ordered Zr$_{1.75}$Ti$_{0.25}$O (P3m1, #156) was studied in DFT (r2SCAN), where its ρ equals 6.646 g/cm³, its average nearest-neighbor distance equals 2.271 angstrom, its a-axis length equals 6.478 angstrom, its unit-cell parameter c equals 5.158 angstrom, its mean nearest-neighbour (NN) distance of titanium for a coordination number of 3 equals 2.201 angstrom and its mean nearest-neighbour (NN) distance of zirconium for a coordination number of 3 equals 2.316 angstrom.
Within SOGGA, a neutral native Zn interstitial ($\mathrm{Zn_{i}}$) in Sr$_{3}$Pt$_{7}$Zn$_{2}$ (C2/m, #12) (48-atom cell, chemical potentials of the pure elements) (remark: doubtful: it includes the strain energy of another functional's geometry) is found to have an E$_{form}$ of 2.14 eV.
barium titanium oxide (C2/m, #12) was studied in r2SCAN+D3(BJ)-ATM, where its average volume per atom equals 16.3 Å³ per atom. When BaTiO3 (R3m) is measured, the volume is 12.84 Å³/atom (diffraction).
A substitutional Li impurity at the Zn site ($\mathrm{Li_{Zn}}$) (site 2 of 2) in ordered Cd$_{0.25}$Zn$_{0.75}$Se (Pmm2, #25) (1 in every 12 substituted) was studied in hybrid DFT (HSE06), where its calculated maximum gap around the Fermi energy equals 2.168 eV and its calculated energy separation between the highest filled and lowest empty states equals 0.000 eV. Experimentally, Cd0.25Zn0.75Se (alloy, F-43m) has a band gap of 2.46 eV (film, 15 K, photoluminescence).